Calculated properties

When half-Heusler NbCoSn is calculated with DFT-PBEsol (remark: without LO-TO splitting), the highest phonon wavenumber at q = 0 (without LO–TO splitting) is 259 cm^-1.
We ran HSE12s on In2Al2P3As (P-4m2) (on the lattice of In2Ga2P3As) (remark: without LO-TO splitting) and found that its highest phonon wavenumber at q = 0 (without LO–TO splitting) is 431 cm^-1.
When Ba2Zn4Bi3P (C222) (+3% biaxial strain in the (001) plane) is calculated with DFT-PBEsol (remark: without LO-TO splitting), the highest phonon wavenumber at q = 0 (without LO–TO splitting) is 188 cm^-1.
When cubic MgPdCuGa (F-43m, #216) is calculated with GAM (remark: without LO-TO splitting), the highest phonon wavenumber at q = 0 (without LO–TO splitting) is 295 cm^-1.
We ran DFT-HSE06 on orthorhombic Rb2Na2MgZn3As4 (Fmm2, #42) (at 3 gigapascals) (remark: without LO-TO splitting) and found that its highest phonon wavenumber at q = 0 (without LO–TO splitting) is 316 cm^-1.
When rhombohedral K5H4F (R-3m, #166) is calculated with DFT-PBEsol (remark: without LO-TO splitting), the highest phonon wavenumber at q = 0 (without LO–TO splitting) is 788 cm^-1.
We ran DFT-PBEsol on cubic BaY2O4 (Fd-3m, #227) (+2.25% biaxial strain parallel to (110)) (remark: without LO-TO splitting) and found that its highest phonon wavenumber at q = 0 (without LO–TO splitting) is 541 cm^-1.
When rhombohedral K3RbZnAs2 (R3m, #160) is calculated with SevenNet-0 (machine-learned potential) (remark: without LO-TO splitting), the highest phonon wavenumber at q = 0 (without LO–TO splitting) is 318 cm^-1.
When tetragonal BeAg2TiSe4 (I-4, #82) (at 1 gigapascals) is calculated with SevenNet-0 (machine-learned potential) (remark: without LO-TO splitting), the highest phonon wavenumber at q = 0 (without LO–TO splitting) is 461 cm^-1.
When trigonal AsSeCl (P3m1, #156) is calculated with r2SCAN+D3(BJ) (remark: without LO-TO splitting), the highest phonon wavenumber at q = 0 (without LO–TO splitting) is 281 cm^-1.
When tetragonal CsRbH2I4 (I422, #97) is calculated with WC (remark: without LO-TO splitting), the highest phonon wavenumber at q = 0 (without LO–TO splitting) is 1012 cm^-1.
We ran HSE12 on TiAsH (F-43m) (remark: without LO-TO splitting) and found that its highest phonon wavenumber at q = 0 (without LO–TO splitting) is 337 cm^-1.
When triclinic AgGaCl3Br (P1, #1) ([100] axis strained uniaxially by -1%) is calculated with DFT-PBEsol (remark: without LO-TO splitting), the highest phonon wavenumber at q = 0 (without LO–TO splitting) is 353 cm^-1.
When trigonal Hf2Se3Te (P3m1, #156) is calculated with HSE06+D3(BJ) (remark: without LO-TO splitting), the highest phonon wavenumber at q = 0 (without LO–TO splitting) is 237 cm^-1.
When tetragonal MgHgTe2 (P-4m2, #115) (-1% biaxial strain parallel to (001)) is calculated with vdW-DF3-opt1 (remark: without LO-TO splitting), the highest phonon wavenumber at q = 0 (without LO–TO splitting) is 254 cm^-1.
When CdMgZnSSe2 (Cc) (+0.75% uniaxial strain along [010]) is calculated with DFT-r2SCAN (remark: without LO-TO splitting), the highest phonon wavenumber at q = 0 (without LO–TO splitting) is 337 cm^-1.
When orthorhombic In3GaP3As (Amm2, #38) (+3% biaxial strain in (001), no Poisson relaxation) is calculated with DFT-r2SCAN (remark: without LO-TO splitting), the highest phonon wavenumber at q = 0 (without LO–TO splitting) is 312 cm^-1.
We ran GFN1-xTB (tight binding) on trigonal Ga6NP4As (P3m1, #156) (remark: without LO-TO splitting) and found that its highest phonon wavenumber at q = 0 (without LO–TO splitting) is 416 cm^-1.
We ran DFT-PBEsol on tetragonal BeZnPb2N4 (I-4, #82) (remark: without LO-TO splitting) and found that its highest phonon wavenumber at q = 0 (without LO–TO splitting) is 625 cm^-1.
When unstrained LiNbO3 (R-3) is measured, the highest zone-centre phonon is 738 cm⁻¹ (powder, Raman scattering). When ilmenite-type LiNbO3 (R-3, #148) (+0.5% biaxial strain parallel to (0001)) is calculated with DFT-PBEsol (remark: without LO-TO splitting), the highest phonon wavenumber at q = 0 (without LO–TO splitting) is 769 cm^-1.
When tetragonal LaPtGe2Sn (I4mm, #107) is calculated with SevenNet-l3i5 (machine-learned potential) (remark: without LO-TO splitting), the highest phonon wavenumber at q = 0 (without LO–TO splitting) is 233 cm^-1.
We ran DFT-r2SCAN on trigonal Ga3AlP2Sb2 (P3m1, #156) ([11-20] axis strained uniaxially by -2%) (remark: without LO-TO splitting) and found that its highest phonon wavenumber at q = 0 (without LO–TO splitting) is 430 cm^-1.
We ran DFT-PBEsol on NaAg3ZrTe4 (P-43m) (remark: without LO-TO splitting) and found that its highest phonon wavenumber at q = 0 (without LO–TO splitting) is 238 cm^-1.
We ran DFT-PBEsol on orthorhombic Hf4PdZn (Cmmm, #65) (remark: without LO-TO splitting) and found that its highest phonon wavenumber at q = 0 (without LO–TO splitting) is 173 cm^-1.